evGW0@r2SCAN gives Cd3S2Te4Zn3 (space group P3m1, No. 156) (+3.38% shear strain between [1-100] and [0001]) a computed minimum direct band gap of 1.096 eV.

HSE06 hybrid DFT predicts that AuGaZr (space group P63mc, No. 186) has a formation energy from the elements of -0.70 eV per atom.

DFT (PBEsol) predicts that ordered HgS0.25Se0.25Te0.5 (space group P3m1, No. 156) has a volume of 30.7 Å³ per atom.

r2SCAN+rVV10 predicts that 6H-PbI2 (space group P3m1) has a lattice parameter along the a axis of 4.560 Å, a c lattice constant of 21.19 Å, a ρ_calc of 6.019 g/cm3 and an average nearest-neighbor distance ⟨d_NN⟩ of 3.236 Å. As measured, PbI2 (P3m1) has a = 4.557 Å (10-layer polytype, X-ray diffraction). As measured, PbI2 (2H, P-3m1) has a density of 6.16 g/cm³.

DFT (PBEsol) predicts that NaPSn (space group R3m, No. 160) has a computed bandgap of 0.46 eV. In the lab, NaPSn (P63mc) shows a band gap of 0.95 eV (powder, diffuse reflectance).

PBEsol on HSE06 bands + spin-orbit coupling predicts that AuPS2 (space group Cm, No. 8) has a directionally averaged electron mobility at room temperature of 107.1 cm² V⁻¹ s⁻¹ and a directionally averaged hole mobility at room temperature of 35.03 cm² V⁻¹ s⁻¹.

r2SCAN meta-GGA predicts that ordered CuAlSe0.5Te1.5 (space group C2, No. 5) has a formation energy from the elements of -0.49 eV per atom.

DFT (PBEsol) gives CHf3N3Zr (space group P3m1, No. 156) a formation energy from the elements of -1.60 eV per atom.